Calculated properties

* Cd$_5$Li$_2$SiTe$_8$ in I$\bar{4}$m2: HSE06 calculated energy gap 0.84 eV
* Sn$_2$Na$_2$Rb$_2$Sb$_2$BrCl in R3m: HSE06+D3 cell volume per atom 31.4 Å3/atom
* TiReO4 (0 1 1) surface in P2/c: r2SCAN+rVV10 E$_{surf}$ 1.69 J/m^2
* Na3Mg6Sc(PO4)6 in R-3c: r²SCAN cell volume per atom 10.2 Å3/atom
* K2BiVO6 in P212121: HSE06 calculated direct gap E$_g$^dir 2.83 eV
* AlBe$_4$Pt in P$\bar{6}$m2, (0001) surface: r²SCAN E$_{surf}$ 1.80 J/m^2
* CaFeSnP$_3$O$_{12}$ in R3c: r2SCAN+U bulk elastic modulus 133 GPa
* Pd3Ga2O9 in C2/m: HSE06 calculated direct gap E$_g$^dir 3.22 eV
* TaTiAlO$_6$ in P4$_2$nm: BEEF-vdW calculated direct gap E$_g$^dir 2.04 eV, calculated band-gap energy (incl. SOC) 2.04 eV
* AuAsTe in C2/c: r2SCAN+rVV10 bulk elastic modulus 36 GPa
* Ti$_3$ScN$_4$ in Pm$\bar{3}$m: PBEsol ρ$_{ph}$(300 K) along the most conductive axis 15.50 μΩ-cm, electrical resistivity anisotropy ratio (max/min) 1.00, phonon contribution to the electrical resistivity at 77 K (Ziman formula) 1.07 μΩ-cm, temperature coefficient of the phonon-limited resistivity at room temperature 0.446 % per K, Drude scattering time τ at room temperature 6.7 fs, unscreened plasma energy ħω_p calculated with the PBEsol functional 6.88 eV; vs measured: Ti0.75Sc0.25N (alloy, Fm-3m): plasma energy = 6.7 eV (film, spectroscopic ellipsometry)
* HfHg$_3$Te$_2$Br$_6$ in P$\bar{3}$m1, wavelength: 355, thickness: 2000, diameter: 50, bias: 3, gap: HSE06, bands: semilocal: HSE06, with r2SCAN's spin-orbit correction calculated energy gap of the photodiode's absorbing layer 3.24 eV
* ZnCd$_2$HgSb$_4$ in P2$_1$: HSE06 calculated direct gap E$_g$^dir 0.65 eV, crystallographic density D$_x$ 7.17 g/cc, E$_{hull}$ (compound itself excluded from the hull) 29 meV atom⁻¹
* GeO$_2$ (germania) in I4$_1$/amd, temperature: 300, bands: hse06, carriers: electrons, doping: 19: phonons at Γ and the response to a field (r2SCAN) ε$_{static}$ as supplied to AMSET 10.8, effective polar-mode energy E$_{po}$ 86 meV
* TlBO2 in R-3c: r²SCAN bulk elastic modulus 31 GPa
* CuLiAsP$_3$ in P2$_1$: r2SCAN+rVV10 bulk elastic modulus 69 GPa